{"compound": "monoclinic AlIn₂GaAs₃P", "space_group": "Cm, no. 8", "method": "GW (G₀W₀@PBE)", "computed band gap E_g [eV]": 1.07}
{"compound": "2H-WTe2", "space_group": "P63/mmc", "method": "rVV10", "remark": "doubtful", "direction-averaged hole mass m_h (harmonic mean) [m0]": 1.248}
{"compound": "monoclinic Bi₄S₃Te₃", "space_group": "Cm, no. 8", "method": "PBE+D3(BJ)", "direction-averaged hole mass m_h (harmonic mean) [m0]": 0.314}
{"compound": "(112̄0)-oriented rhombohedral GaAlNAs surface", "space_group": "R3m, no. 160", "system": "thickness t = 7.1 Å", "method": "DFT (r2SCAN)", "ionization potential [eV]": 5.22}
{"compound": "monoclinic Ga₃AlN₄", "space_group": "Pm, no. 6", "lab value": "Al0.25Ga0.75N (alloy): optical gap 4.2 eV (film, nanostructure, 10 K, approximate absorption edge, waveguide layer in GaN quantum dot heterostructure, photoluminescence excitation)", "method": "LAK", "computed band gap E_g [eV]": 3.05}
{"compound": "HfZrO4", "space_group": "P21", "system": "(100) surface, 15.3 Å film", "method": "DFT (PBE)", "ionization potential [eV]": 7.22}
{"compound": "trigonal Sr₃ZrTiRuO₉", "space_group": "P3m1, no. 156", "method": "optB88-vdW", "net magnetization [μ_B/atom]": 0.13}
{"compound": "(112̄0)-oriented rhombohedral Al₂CTe surface", "space_group": "R3m, no. 160", "system": "thickness t = 7.3 Å", "method": "MACE-MPA-0+D3(BJ) (machine-learned potential)", "surface energy σ [J m⁻²]": 0.69}
{"compound": "(100)-oriented monoclinic Ti₃Ta₂NbC₆ surface", "space_group": "C2/m, no. 12", "system": "thickness t = 14.0 Å", "method": "DFT (PBE)", "electronic DOS in a window of about ±0.2 eV centered on the Fermi energy [states/eV per atom]": 0.365}
{"compound": "cubic Cu₄Zr₃Pd", "space_group": "Im3̄m, no. 229", "method": "EAM (force field)", "bulk modulus [GPa]": 128}
{"compound": "tetragonal LiH", "space_group": "I4/mmm, no. 139", "system": "biaxially strained by -1% in the (001) plane", "method": "hybrid DFT (HSE06)", "computed widest DOS gap near the Fermi level E_F [eV]": 3.811, "computed energy separation between the highest filled and lowest empty states [eV]": 3.811}
{"compound": "rhombohedral Si₂CGe", "space_group": "R3m, no. 160", "system": "Al dopant on a Si site (3-fold site), 7.14% Al-doped, at a (0001) biaxial strain of +0.5% (ordered structure's axes)", "method": "DFT (PBE)", "lattice parameter along the a axis [angstrom]": 3.476, "c [angstrom]": 17.99, "⟨d⟩ from the doped site to its 3 NNs [angstrom]": 2.189, "change in average atomic volume [%]": 0.504}
{"compound": "CoNiAs2", "space_group": "P-3m1", "method": "optB86b-vdW", "remark": "doubtful: it includes the strain energy of another functional's geometry", "formation enthalpy [eV/atom]": -0.28}
{"compound": "Ba2SnTiO6", "space_group": "Fm-3m", "system": "Hf substituting for Sn, 1 in 4", "method": "r2SCAN+rVV10", "remark": "doubtful: it includes the strain energy of another functional's geometry", "substitution energy [eV]": -5.93}
{"compound": "(100)-oriented tetragonal LaCoSi surface", "space_group": "P4/nmm, no. 129", "system": "thickness t = 6.0 Å", "method": "DFT (PBEsol)", "surface energy σ [J m⁻²]": 1.36}
{"compound": "(101̄0)-oriented wurtzite ZnO surface", "system": "thickness t = 5.6 Å", "lab value": "ionisation energy 8 eV ((10-10) face)", "method": "HSE06@PBE", "ionization potential [eV]": 7.31}
{"compound": "(010)-oriented orthorhombic WMoGeSi₃ surface", "space_group": "Amm2, no. 38", "system": "thickness t = 6.8 Å", "method": "WC", "electronic DOS in a window of about ±0.2 eV centered on the Fermi energy [states/eV per atom]": 0.680}
{"compound": "hexagonal W₂MoC₃", "space_group": "P6̄m2, no. 187", "system": "P dopant on a C site (next to 3 Mo and 3 W), x_P = 16.7%", "method": "DFT (r2SCAN)", "lattice parameter along the a axis [angstrom]": 2.958, "c [angstrom]": 8.753, "⟨d⟩ from the doped site to its 6 NNs [angstrom]": 2.415, "change in average atomic volume [%]": 5.929}
{"compound": "trigonal GeSi₂", "space_group": "P3m1, no. 156", "system": "P dopant on a Si site (next to 4 Si), substitution level 1/16", "method": "DFT-LDA", "substitution energy [eV]": 0.23}
{"compound": "(001)-oriented cubic ScN surface", "system": "thickness t = 13.5 Å", "method": "DFT (r2SCAN)", "ionization potential [eV]": 3.68}
{"compound": "rhombohedral ScInAl₂O₆", "space_group": "R3, no. 146", "method": "DFT (PBEsol)", "formation enthalpy [eV/atom]": -2.85}
{"compound": "(001)-oriented rocksalt LuS surface", "space_group": "Fm3̄m, no. 225", "system": "thickness t = 10.6 Å", "method": "DFT (PBEsol)", "average distance from each atom to its closest neighbor [angstrom]": 2.622, "vertical distance between the film's topmost and bottommost nuclei [angstrom]": 8.401, "separation of the closest pair of atoms [angstrom]": 2.571}
{"compound": "(110)-oriented monoclinic NiCu surface", "space_group": "C2/m, no. 12", "system": "thickness t = 7.1 Å", "method": "DFT (PBEsol)", "net magnetization [μ_B/atom]": 0.22}
{"compound": "WSSe", "space_group": "R3m", "system": "sheet, 2 layers", "method": "PBE+D3(BJ)", "direction-averaged hole mass m_h (harmonic mean) [m0]": 1.155}
{"compound": "tetragonal VNbO₄", "space_group": "P4̄2₁m, no. 113", "method": "DFT (PBEsol)", "lattice parameter along the a axis [angstrom]": 4.679, "c [angstrom]": 5.895}
{"compound": "(100)-oriented orthorhombic GaAl₄As₅ surface", "space_group": "Imm2, no. 44", "system": "thickness t = 8.1 Å", "method": "DFT (PBEsol)", "ionization potential [eV]": 5.32}
{"compound": "rhombohedral FeCl₂", "space_group": "R3̄m, no. 166", "system": "ultrathin sheet, 2 monolayers", "method": "DFT (PBE)", "work function Φ [eV]": 5.11}
{"compound": "(112̄0)-oriented rhombohedral GaAlSb₂ surface", "space_group": "R3m, no. 160", "system": "thickness t = 4.3 Å", "method": "DFT (PBEsol)", "computed band gap E_g [eV]": 1.16}
{"compound": "(100)-oriented tetragonal LaMnAs surface", "space_group": "P4/nmm, no. 129", "system": "thickness t = 10.0 Å", "method": "r2SCAN+rVV10", "remark": "doubtful", "work function Φ [eV]": 2.59}
{"compound": "monoclinic SbNbSe₄", "space_group": "P2/m, no. 10", "method": "DFT (PBE)", "electronic DOS in a window of about ±0.2 eV centered on the Fermi energy [states/eV per atom]": 0.208}
{"compound": "(110)-oriented tetragonal HfTiN₂ surface", "space_group": "P4/mmm, no. 123", "system": "thickness t = 11.1 Å", "method": "DFT (PBE)", "work function Φ [eV]": 2.44}
{"compound": "Na4CuPdF8", "space_group": "P-1", "method": "SevenNet-0 (machine-learned potential)", "mean atomic volume [Å3/atom]": 13.3}